First-principles data

With DFT-PBE, we obtain for FeSi-type manganese monosilicide (-1.5% biaxial strain in the (001) plane) a volume of 11.4 Å³ per atom. In experiments on unstrained MnSi (P213), the volume is 11.82 Å³/atom (diffraction).
Calculations on tetragonal BaSrRu2O6 (space group P4/mmm) (+2% uniaxial strain along [110], other dimensions held) with DFT-PBE yield an average nearest-neighbor distance ⟨dNN⟩ of 2.168 Å, a minimum first-shell distance around O of 1.976 Å and a distance from O to its farthest first-shell neighbor of 2.026 Å.
With DFT-PBE, we obtain for elpasolite dipotassium sodium hexafluoroaluminate (-1% biaxial strain in the (111) plane) a volume of 14.0 Å³ per atom. Experiment gives unstrained K2NaAlF6 (Fm-3m) a volume of 13.36 Å³/atom (diffraction).
With rigid-ion Morse (force field), we obtain for monoclinic Ba2SrTi3O9 (space group Cm) (+0.5% biaxial strain in the (001) plane) (remark: doubtful) a volume of 12.7 Å³ per atom.